{"formula": "ordered Sr2Al1.5Ga1.5", "sg": "Amm2", "xc": "hybrid DFT (HSE06)", "atomic volume [A^3/atom]": 29.4}
{"formula": "In6PSb5", "sg": "Pmm2", "xc": "DFT (r2SCAN)", "atomic volume [A^3/atom]": 33.5}
{"formula": "HfWNiSi3", "sg": "Pm", "xc": "PET-OMat-S (machine-learned potential)", "atomic volume [A^3/atom]": 15.0}
{"formula": "MnB3", "sg": "C2/m", "xc": "DFT (r2SCAN)", "atomic volume [A^3/atom]": 7.4}
{"formula": "Fe6InGaB", "sg": "P-6", "xc": "PET-OMat-S (machine-learned potential)", "atomic volume [A^3/atom]": 12.5}
{"formula": "Na2LaYTe3S", "sg": "Pm", "xc": "PET-OMat-S (machine-learned potential)", "atomic volume [A^3/atom]": 31.7}
{"formula": "La8Co3Pd", "sg": "R-3m", "xc": "DFT (PBEsol)", "atomic volume [A^3/atom]": 28.4}
{"formula": "Mg4Pd5Au", "sg": "P4/mmm", "xc": "DFT (r2SCAN)", "atomic volume [A^3/atom]": 15.8}
{"formula": "CoPt3Cu8Al2", "sg": "Pm", "xc": "DFT (PBEsol)", "atomic volume [A^3/atom]": 12.7}
{"formula": "Sr2AsCl", "sg": "R-3m", "xc": "DFT (r2SCAN)", "atomic volume [A^3/atom]": 31.3}
{"formula": "WRh3", "sg": "P63/mmc", "xc": "DFT (r2SCAN)", "atomic volume [A^3/atom]": 14.0, "experiment": "volume = 14.00 Å³/atom (diffraction)"}
{"formula": "BeTlCl3", "sg": "C2/m", "xc": "DFT (r2SCAN)", "atomic volume [A^3/atom]": 25.2}
{"formula": "KNaLiLaI6", "sg": "R3", "xc": "B1WC", "atomic volume [A^3/atom]": 40.0}
{"formula": "CaPdSeO6", "sg": "P312", "xc": "DFT (r2SCAN)", "atomic volume [A^3/atom]": 12.1}
{"formula": "TaWCo6", "sg": "Pmm2", "xc": "DFT (PBEsol)", "atomic volume [A^3/atom]": 11.4}
{"formula": "HgAlGaTe2Se2", "sg": "P1", "xc": "DFT (r2SCAN)", "atomic volume [A^3/atom]": 29.6}
{"formula": "BaPdSn", "sg": "P213", "xc": "DFT (PBEsol)", "atomic volume [A^3/atom]": 29.6}
{"formula": "Cr2TaNbF12", "sg": "I4/mmm", "xc": "DFT (r2SCAN)", "atomic volume [A^3/atom]": 16.1}
{"formula": "SrMg2In6", "sg": "Immm", "xc": "DFT (PBEsol)", "atomic volume [A^3/atom]": 27.0}
{"formula": "Nb3W2Mo2", "sg": "R-3m", "xc": "DFT (PBEsol)", "atomic volume [A^3/atom]": 16.2}
{"formula": "HfSc2Ru2Ga", "sg": "I4/mmm", "xc": "r2SCAN+SOC", "atomic volume [A^3/atom]": 17.2}
{"formula": "Li4Rh2AlGa", "sg": "P-4m2", "xc": "LAK", "atomic volume [A^3/atom]": 13.6}
{"formula": "CoGaGe", "sg": "F-43m", "xc": "DFT (r2SCAN)", "atomic volume [A^3/atom]": 14.5}
{"formula": "HgHfTiAg", "sg": "Cmm2", "xc": "hybrid DFT (HSE06)", "atomic volume [A^3/atom]": 19.3}
{"formula": "Mo4S5Se2Te", "sg": "Pm", "xc": "r2SCAN+D3(BJ)", "atomic volume [A^3/atom]": 19.6}
{"formula": "Ba2Pt2Ga2SnPbGe2", "sg": "C2", "xc": "hybrid DFT (HSE06)", "atomic volume [A^3/atom]": 23.9}
{"formula": "YScIr", "sg": "Pnma", "xc": "PET-OMAD-S (machine-learned potential)", "remark": "doubtful: it relaxed to a cell whose proportions differ from the given one's by over 8%", "atomic volume [A^3/atom]": 21.1}
{"formula": "Ag2InGaSe2Te2", "sg": "C2", "xc": "DFT (PBEsol)", "atomic volume [A^3/atom]": 28.5}
{"formula": "SrGe2As2", "sg": "R-3m", "xc": "DFT (LDA)", "atomic volume [A^3/atom]": 22.6}
{"formula": "Y3C2", "sg": "P-3m1", "xc": "DFT (r2SCAN)", "atomic volume [A^3/atom]": 21.3}
{"formula": "BaPtPdAl2", "sg": "Cmme", "xc": "DFT (PBEsol)", "remark": "doubtful: it relaxed to a cell whose proportions differ from the given one's by over 8%", "atomic volume [A^3/atom]": 20.5}
{"formula": "Ta2Mn3Au", "sg": "P63/mmc", "xc": "hybrid DFT (HSE06)", "atomic volume [A^3/atom]": 14.0}